First-principles data

LiSmSe2 (space group #166) | GGA-PBEsol | V/N: 23.1 A^3/atom
HgGe2SnS4 (space group Cmmm) | PET-OMat-S (machine-learned potential) | V/N: 21.7 A^3/atom
In3GaAs2Sb2 (space group #25), +0.5% [010] uniaxial strain | DFT-LDA | V/N: 29.2 A^3/atom
FePt3Ni12 (space group #123) | MACE-MPA-0 (machine-learned potential) | V/N: 12.0 A^3/atom
CrRu3Al2 (space group #65) | SevenNet-0 (machine-learned potential) | V/N: 13.3 A^3/atom
Co3Ni2Cu (space group #12) | GGA-PBEsol | V/N: 10.5 A^3/atom
C2H6N10O2 (space group P-1), +2% biaxial strain in the (001) plane | rVV10 | V/N: 9.1 A^3/atom; vs observed: unstrained C2H6N10O2 (P-1): volume = 8.73 Å³/atom (153 K, diffraction)
Ga5N3P2 (space group #160), under biaxial strain of +1.5% in the (0001) plane | GGA-PBEsol | V/N: 14.9 A^3/atom
Tb2O3 (space group P-3m1) | GGA-PBEsol | V/N: 13.4 A^3/atom; vs observed: Tb2O3 (C2/m): volume = 14.19 Å³/atom (diffraction)
MoCrPt6 (space group #123), under biaxial strain of +2% in the (100) plane | GGA-PBEsol | V/N: 15.0 A^3/atom
HfSi5N8 (space group #82) | SCAN+rVV10 | V/N: 10.3 A^3/atom
Hf2Zr4RuSn2 (space group #38) | MACE-MPA-0 (machine-learned potential) (remark: doubtful: it relaxed to a cell whose proportions differ from the given one's by over 8%) | V/N: 21.4 A^3/atom